Simulation summary

compound	lab value	theory	result
antifluorite potassium oxide	formation enthalpy = -363 kJ/mol, or -1.25 eV/atom (cubic)	r²SCANh	formation energy from the elements -1.14 eV/atom
scheelite-type barium molybdate	bulk modulus = 56 GPa (scheelite, high-pressure synchrotron powder X-ray diffraction)	rev-vdW-DF2, under hydrostatic pressure	compression modulus 62 GPa